zincblende AlN
functional: PBEsol
remark: without LO-TO splitting
ω_max(Γ): 652 cm⁻¹
observed: AlN (F-43m): highest zone-centre phonon = 646 cm⁻¹ (film, infrared spectroscopic ellipsometry)

zincblende Si0.5Ge0.5, uniaxial strain ε = +1% along [111]
functional: GFN1-xTB (tight binding)
remark: without LO-TO splitting
ω_max(Γ): 331 cm⁻¹
observed: Si0.5Ge0.5 (diamond-type random alloy, Fd-3m): highest zone-centre phonon = 490 cm⁻¹ (film, 300 K, Raman scattering)

In2GaScTe6 [P-6m2, No. 187]
functional: MACE-MPA-0 (machine-learned potential)
remark: without LO-TO splitting
ω_max(Γ): 275 cm⁻¹

α-Zr, (10-10) biaxial strain, ε = +3%
functional: EAM (force field)
remark: without LO-TO splitting
ω_max(Γ): 182 cm⁻¹